Simulation summary

## FeSO4F in C2/c, monoclinic
PBEsol results
remark: not the ground state
V/N: 12.1 Å³ per atom

## D019 Ni3Sn
PET-OMat-S (machine-learned potential) results
V/N: 12.9 Å³ per atom
expt.: volume 12.89 Å³/atom (diffraction)

## Al3PAsSb in Cm, (010) surface, 6.1 Å film
r2SCAN results
ionization potential (IP): 5.51 eV

## TiCo3, (111) thin film, ca. 8 Å thick, outermost cobalt exchanged for platinum
r2SCAN results
electronic DOS in a window of about ±0.2 eV centered on the Fermi energy: 0.682 states/eV per atom
spin polarisation of the electronic states near the Fermi level: -60.36 %
largest local magnetic moment (spin contribution): 1.353 μ_B

## platinum dibismuthide (PtBi2) in I4/mmm, tetragonal
MACE-MPA-0 (machine-learned potential) results
heat of formation: -0.14 eV per atom

## Ta2V2C3N in Fmm2
PBEsol results
electronic DOS in a window of about ±0.4 eV centered on the Fermi energy: 0.764 states/eV per atom
mixing enthalpy with respect to Pmm2 TaVN2 and Pmm2 TaVC2: 1.069 meV/atom

## Zn4TeS2Se in Pm, monoclinic
PBEsol results
electron effective mass: 0.12 m₀

## Ti3MoN2 in Imm2
PET-OMAD-S (machine-learned potential) results
lowest ω_opt(Γ) (< 0 if imaginary): 196.2 cm-1

## YbC6 in P63/mmc, neutral C vacancy, 56-atom cell, C-rich
r2SCAN results
remark: doubtful
ΔEf: 2.86 eV

## WMoSe2Te2 in Cm, monoclinic
HSE06@PBE results
calculated electronic band gap: 1.16 eV

## SnSb2Te4 in R-3m, rhombohedral
HSE06 results
calculated width of the largest electronic gap close to EF: 0.478 eV
calculated gap between the highest occupied and lowest unoccupied levels: 0.478 eV

## ordered Mg0.5Zn0.5O (100) in C2/m, monoclinic, 19.3 Å thick layer
rigid-ion Morse (force field) results
specific surface energy: 1.06 J/m2

## hexagonal germanium dioxide (0001), 9.5 Å thick layer
r2SCAN results
ionization potential (IP): 8.63 eV

## bismuth tantalate (BiTaO4) in I4_1/amd, tetragonal, (110)-oriented surface, 5.3 Å thick layer
PBE results
ionization potential (IP): 7.43 eV

## indium monotelluride (InTe) in R3m, rhombohedral, two-dimensional (2D) nanosheet, 2 ML
PBEsol+D3(BJ) results
E_vac − E_CBM: 4.13 eV

## ordered W0.5Mo0.5S2 in P-6m2, hexagonal, neutral interstitial molybdenum (Mo_i), 24-atom simulation cell, -3% equibiaxial strain parallel to (0001)
PBE results
remark: doubtful
net spin magnetic moment per cell: 0.362 μ_B
largest local magnetic moment (spin contribution): 0.223 μ_B

## TiTaSi2 (010) in P-6m2, hexagonal, 7.3 Å thick layer
vdW-DF-cx results
work function: 3.31 eV

## AuCu2Sn (100) in Ama2, orthorhombic, 8.7 Å thick layer
PBE results
work function: 4.52 eV

## ordered PbTe0.5Se0.5 (110) in Pmc2_1, orthorhombic, 9.6 Å thick layer
PBEsol results
E_vac − E_CBM: 4.10 eV

## PbSnSe2 (11-20) in R-3m, rhombohedral, 17.3 Å thick layer
r2SCAN results
ionization potential (IP): 4.52 eV

## Si2GeO6 in C2, monoclinic, neutral silicon-on-germanium antisite (SiGe), 36-atom supercell, referenced to the pure elements
PBE results
remark: doubtful
ΔEf: -3.62 eV

## NaLi4ReO6 in C2
r2SCAN results
remark: doubtful
hole conductivity effective mass (directional harmonic mean): 2.728 m₀

## Ag3In2BiO6 in C2/m, (010) surface, 15.3 Å film
HSEsol results
calculated electronic band gap: 2.51 eV

## Mg2Cd2S2TeSe in Cmm2
r2SCAN+rVV10 results
hole conductivity effective mass (directional harmonic mean): 0.412 m₀

## BiSb3Te6, neutral tellurium vacancy (VTe) (site 5 of 6) in a sheet, 20-atom supercell
LDA results
calculated width of the largest electronic gap close to EF: 0.405 eV
calculated gap between the highest occupied and lowest unoccupied levels: 0.405 eV

## bcc iron (111), 8.9 Å thick layer
EAM (force field) results
specific surface energy: 2.00 J/m2
expt.: Fe (δ, Im-3m): mean surface energy 2.08 J/m² (polycrystal)

## ordered Mg0.25Zn0.75O (11-20) in P3m1, trigonal, 8.1 Å thick layer
r2SCAN results
calculated electronic band gap: 2.12 eV
expt.: Mg0.25Zn0.75O (alloy, wurtzite, P63mc): band gap 3.8 eV (film, 300 K, optical absorption)

## WMoN2 in Imm2, (100) surface, 8.6 Å film
PBE results
work function: 4.41 eV

## ordered FeS0.5Te0.5 in P2_1/m, monoclinic
PBE+D3(BJ) results
remark: doubtful
a-axis length: 6.530 Å
length of lattice vector b: 3.636 Å
c-axis length: 7.117 Å
theoretical density: 5.975 g/cm3
mean distance to the closest neighbouring atom: 2.261 Å
conventional-cell β: 116.8 degrees

## Cd5HgS2Se4 in P3m1, trigonal
PBE results
heat of formation: -0.54 eV per atom

## HfMoN2O2 (110) in C2/m, monoclinic, 11.2 Å thick layer
WC results
E_vac − E_CBM: 4.50 eV

## tetragonal lanthanum dicarbide in I4/mmm, tetragonal
LDA results
electronic DOS in a window of about ±0.2 eV centered on the Fermi energy: 0.350 states/eV per atom
⟨vF⟩: 7.149 10⁵ m/s